Crystal & Space group & Method & Mean atomic volume [Å^3/atom] & experiment \\
\hline
BiHgF5 & No. 15 & r2SCAN meta-GGA & 15 & - \\
NaSn(CO3)(PO4) & P21/m & r2SCAN meta-GGA & 13 & - \\
Cs2KSb2Cl9 & P-3m1 & r²SCAN+rVV10 & 31 & - \\
NaLiHfO3 & No. 15 & r2SCAN meta-GGA & 11 & - \\
ThRuSb2 & P4/nmm & r2SCAN meta-GGA & 24 & - \\
Na2AcIrH8 & P-3m1 & r2SCAN meta-GGA & 11 & - \\
La2NiIr4Si3 & No. 115 & r2SCAN meta-GGA & 17 & - \\
BaAu4In & No. 12 & r2SCAN meta-GGA & 24 & - \\
Y3FeIn3Ge2 & P-62m & r2SCAN meta-GGA & 22 & - \\
NiFeV4O12 & No. 5 & r²SCAN+U & 13 & - \\
CaAgScTe3 & P21/m & r²SCAN+rVV10 & 28 & - \\
Sb2O2Se & No. 139 & r2SCAN meta-GGA & 17 & - \\
Au2Cl3 & No. 43 & r²SCAN+rVV10 & 24 & - \\
GaV4Te8 & No. 216 & r²SCAN+rVV10 & 26 & - \\
K2BaAm2O7 & I4/mmm & r2SCAN meta-GGA & 17 & - \\
C4H16Cl6N2Ti & No. 58 & r²SCAN+rVV10 & 12 & volume = 12.51 Å³/atom (diffraction) \\
Rb3Pt2O4 & No. 63 & r2SCAN meta-GGA & 20 & - \\
C28H24N6 & No. 2 & r²SCAN+rVV10 & 9 & - \\
KNaMnS3 & Cmcm & r²SCAN+rVV10 & 24 & - \\
Ca12Ni6In & No. 204 & r2SCAN meta-GGA & 27 & - \\
NiScGaO4 & No. 74 & r²SCAN+U & 11 & - \\
InPuSn2Cl8 & No. 2 & r²SCAN+U & 32 & - \\
Ba2AgIn4Ga3 & No. 115 & r2SCAN meta-GGA & 26 & - \\
NdY3S6 & No. 11 & r2SCAN meta-GGA & 24 & - \\